## Rb3K2CuSb2 in R-3m, Ba substituting for Rb (next to 3 Cu, 4 K, 4 Rb and 3 Sb), 1 in 12
r2SCAN meta-GGA results
remark: doubtful
substitution energy E_sub: 0.46 eV

## Zr2CdAu in P21/m
DFT (PBEsol) results
formation energy per atom: -0.33 eV atom⁻¹

## K2TlAgH4 in Imm2
DFT (PBEsol) results
orientationally averaged effective hole mass (harmonic average): 0.361 mₑ
arithmetic mean of the Voigt and Reuss shear moduli: 15.82 GPa
polycrystalline Young's modulus (Hill): 38.26 GPa
maximum zone-centre vibrational frequency of the computational cell: 1376 cm^-1
median optical transition energy E_med: 3.033 eV
ν_H: 0.209

## Ta₆Mo, (101̄1) thin film, slab thickness ca. 8 Å, Miller indices {653} referred to the underlying cubic lattice
HSE12s results
computed electronic band gap: 0.00 eV

## GaAl₂N₃ in C2/m, monoclinic
optB88-vdW results
computed electronic band gap: 2.82 eV
measured: GaAl2N3 (alloy, P63mc): band gap 4.87 eV (film, optical transmittance and reflectance)

## Cs₂TlRhCl₆ in Fm3̄m, cubic, Te at the Cl position, 1 in every 24 substituted
SOGGA11-X results
computed largest gap near E_F: 2.962 eV
computed gap between the highest occupied and lowest unoccupied levels: 2.962 eV
total spin magnetic moment of the cell: 1 μB
largest on-site spin moment: 0.582 μB

## MoP, (110) thin film, ≈8 Å thick, P → As substitution at the outermost P sites
TM results
E_vac − E_F: 4.40 eV

## PtZnAg7 in Imm2
r2SCAN+D3(BJ)+SOC results
DOS within ~0.4 eV of E_F: 0.245 states/eV per atom

## Hg₂Zn₅S₄Se₃ in Cm, monoclinic, neutral missing Hg atom (next to 1 S and 3 Se), 42-site supercell, all Δμ = 0 relative to the elemental phases
DFT (PBEsol) results
formation energy E_f: 1.04 eV

## Zr₄ZnIn in C2/m, monoclinic
DFT-LDA results
remark: doubtful: it includes the strain energy of another functional's geometry
formation energy per atom: -0.19 eV atom⁻¹

## NbW2S4Te2 in Cm, sheet, 2 layers
rVV10 results
energy of cleavage: 0.52 J m⁻²

## Sc₂TiAs₃ in I4/mmm, tetragonal
SevenNet-0 (machine-learned potential) results
arithmetic mean of the Voigt and Reuss shear moduli: 35.69 GPa
polycrystalline Young's modulus (Hill): 94.62 GPa
single-crystal elastic constant C11: 138.4 GPa
single-crystal elastic constant C12: 87.36 GPa
single-crystal elastic constant C13: 49.12 GPa
single-crystal elastic constant C33: 165.7 GPa

## (110)-oriented MoRu₃Si₂ surface in P4/mmm, tetragonal, 8.1 Å thick film
r2SCAN meta-GGA results
E_vac − E_F: 4.75 eV

## Rb2KTcO4 in I-4, (100) surface, 6.3 Å film
SCAN+rVV10 results
E_vac − E_CBM: 1.90 eV

## BaCaAs2 in P-62m
PET-OMat-S (machine-learned potential) results
formation energy per atom: -1.03 eV atom⁻¹

## Rh4Co in I4/m, (110) surface, 12.5 Å film
EV93 results
DOS within ~0.2 eV of E_F: 1.658 states/eV per atom
DOS spin polarization near E_F: -9.03 %
largest on-site spin moment: 2.003 μB

## Nb7Ru in I4/mmm, (100) surface, 6.9 Å film
DFT (PBEsol) results
computed electronic band gap: 0.00 eV

## Zr₂TiSn₂Se₁₀ in P3m1, trigonal, In at the Sn position (site 1 of 2), 1 in every 6 substituted
r2SCAN+D3(BJ) results
a: 3.759 Å
cell length c: 30.60 Å
doped-site bond distance d_avg, averaged over the 6 nearest neighbours: 2.729 Å
relative change in mean atomic volume: -0.746 %

## Ga₂SSe₂ in Cm, monoclinic, neutral missing Se atom (3-fold site), simulation box of 30 atoms
DD-r2SCANH results
computed largest gap near E_F: 1.009 eV
computed gap between the highest occupied and lowest unoccupied levels: 1.009 eV

## AlB₂N₃ in Pm, monoclinic, C at the N position (site 4 of 6), 1 in every 36 substituted
r2SCAN meta-GGA results
computed largest gap near E_F: 2.586 eV
computed gap between the highest occupied and lowest unoccupied levels: 0.902 eV

## Ga₆PAs₂Sb₃ in P3m1, trigonal, neutral Sb on the P site, 48-site supercell, all Δμ = 0 relative to the elemental phases
OFR2 results
remark: doubtful: it includes the strain energy of another functional's geometry
formation energy E_f: 0.28 eV

## HfH₂S₂ in C2/m, monoclinic
DFT-LDA results
V/N: 17.1 Å3/atom

## Cs2PtH4 in P42/mnm, Cu substituting for Pt, 1 in 4
DFT (PBEsol) results
total spin magnetic moment of the cell: 1 μB
largest on-site spin moment: 0.232 μB

## CaIr2O6 in P-31m, (10-11) surface, 6.6 Å film
HSE06 hybrid DFT results
net magnetization: 0.22 μ_B/atom

## (0001)-oriented Fe₆Co surface in R3̄m, rhombohedral, 11.3 Å thick film
DFT (PBEsol) results
E_vac − E_F: 4.18 eV

## TaW₃S₇Se in Pm, monoclinic, neutral missing W atom (next to 4 S and 2 Se), 24-site supercell, all Δμ = 0 relative to the elemental phases
r2SCAN+SOC results
remark: doubtful: it includes the strain energy of another functional's geometry
formation energy E_f: 5.37 eV

## BaLaZn₂Si₂ in P3̄m1, trigonal, Rb at the Ba position, 11.1% Rb-doped
r2SCAN meta-GGA results
DOS within ~0.4 eV of E_F: 0.423 states/eV per atom

## AgBi₂S₃F in P2₁/m, monoclinic, As at the S position (6-fold site), 1 in every 12 substituted
HSE06 hybrid DFT results
remark: doubtful: it includes the strain energy of another functional's geometry
substitution energy E_sub: 1.58 eV

## Ir₃Ni in Fmmm, orthorhombic
N12 results
DOS within ~0.4 eV of E_F: 1.251 states/eV per atom

## InGa₂BAs₄ in R3m, rhombohedral, Hg at the In position, 1 in every 4 substituted
AM05 results
DOS within ~0.4 eV of E_F: 0.092 states/eV per atom

## (110)-oriented Y₂CuO₄ surface in Cmce, orthorhombic, 9.8 Å thick film
r2SCAN meta-GGA results
IP: 4.94 eV

## TaO₂ in I4₁/a, tetragonal
DFT (PBEsol) results
V/N: 11.5 Å3/atom